DFT results

Q: What does DFT (LDA) give for a free-standing 2D crystal of TiPtSe2Te2 (remark: doubtful)?
A: The work function is 4.51 eV.

Task: estimate the DFT (r2SCAN) result for tetragonal BaTiO3 [P4mm] (remark: doubtful: it includes the strain energy of another functional's geometry).
Answer: energy relative to the Pm-3m structure -5.61 meV/atom

In experiments on SbI3Cl8 (P-1), the volume is 31.29 Å³/atom (diffraction).
Task: estimate the MACE-MPA-0+D3(BJ) (machine-learned potential) result for SbI3Cl8 [P-1].
Answer: volume 32.9 Å³ per atom

Task: estimate the MACE-MPA-0 (machine-learned potential) result for Zn2AgBiO4 [Pmc21].
Answer: bulk modulus 70 GPa

Experiment gives As2S3 (orpiment, P21/c) a band gap of 2.6 eV (approximate).
Task: estimate the DFT (LDA) result for As2S3 [R-3m].
Answer: calculated band gap 0.64 eV

Q: What does DFT (LDA) give for GaBP2 [P-6m2] (remark: doubtful: the gap is so narrow that the bands may be crossed or inverted)?
A: The calculated smallest direct gap is 0.224 eV.

Task: estimate the GLLB-SC result for Sr2OCl2 [Cmmm] (P = 3 GPa).
Answer: mean electron mass 0.63 electron masses

Task: estimate the DFT-PBEsol result for InGa2As3 [Imm2].
Answer: volume 24.4 Å³ per atom

Q: What does PET-MAD-S 1.6 (machine-learned potential) give for W2Ta2Ge3Si5 [Pm]?
A: The lowest optical phonon at the zone centre (negative if imaginary) is 116.4 cm⁻¹.

Task: estimate the DFT (LDA) result for CdMnTe2 [P-3m1] (ε_[0001] = -2%, uniaxial).
Answer: lattice constant a 4.102 Å, lattice constant c 6.549 Å, density 7.354 g/cm³, mean distance to the nearest neighbour 2.833 Å, shortest distance from Te to its first shell of neighbours 2.784 Å and longest distance from Te to its first shell of neighbours 2.981 Å

Q: What does DFT-PBEsol give for ZrTaGe2 [Pmm2] (at 2.5 GPa)?
A: The lattice constant a is 3.033 Å, the lattice constant b is 4.306 Å, the lattice constant c is 5.323 Å, the density is 9.972 g/cm³, the mean distance to the nearest neighbour is 2.763 Å and the shortest distance from Zr to its first shell of neighbours is 2.809 Å.

Q: What does AM05 give for SnSi2GeO8 [P1] (remark: doubtful)?
A: The hole mass (harmonic mean over directions) is 2.781 m_e.

Task: estimate the SevenNet-0 (machine-learned potential) result for EuZn2PAs [P3m1].
Answer: lowest optical phonon at the zone centre (negative if imaginary) 65.97 cm⁻¹

Task: estimate the BLYP result for a sheet of In3GaTe4 (+4.5% biaxial strain in its plane).
Answer: electron affinity 4.33 eV

In experiments on Fe0.5Ni0.5 (alloy, Fm-3m), the saturation moment per atom is 1.69 μB (experimental value quoted from Swartzendruber et al.).
Task: estimate the BLYP result for L10 NiFe [P4/mmm].
Answer: net moment 1.61 μB per atom

Q: What does DFT (r2SCAN) give for ZnCd5Te6 [P31m]?
A: The hole mass (harmonic mean over directions) is 0.246 m_e.

Task: estimate the DFT-PBE result for Co3PtSi4 [R3].
Answer: density of states within about 0.2 eV of the Fermi level 0.442 states/eV per atom

Q: What does DFT-PBE give for NbZn2 [Fd-3m]?
A: The lowest optical phonon at the zone centre (negative if imaginary) is 93.81 cm⁻¹.

Task: estimate the DFT-PBEsol result for TaWC [P3m1].
Answer: elastic Debye temperature 460.3 K

Q: What does PET-MAD-S 1.6 (machine-learned potential) give for ordered Ga0.5Al0.5N [R3m] ((0001)-plane biaxial strain: +1%)?
A: The lowest optical phonon at the zone centre (negative if imaginary) is 187.8 cm⁻¹.

Q: What does MACE-MPA-0 (machine-learned potential) give for NaCdSb [Pnma] ((001) biaxial strain, ε_∥ = +1.6%, ε_⊥ = 0) (remark: without LO-TO splitting)?
A: The top optical phonon is 131 cm⁻¹.

Q: What does DFT-PBEsol give for SnSi2 [I4/mmm] (remark: doubtful: it includes the strain energy of another functional's geometry)?
A: The energy relative to the Imm2 structure is 179.3 meV/atom.

Q: What does PBE0@PBE give for MgZnW2O8 [P2] ((001)-plane biaxial strain: -2%)?
A: The calculated band gap is 5.61 eV.

Q: What does PBE+D3(BJ) give for H2Sb2ZrO6 [P-3m1]?
A: The hole mass (harmonic mean over directions) is 2.483 m_e.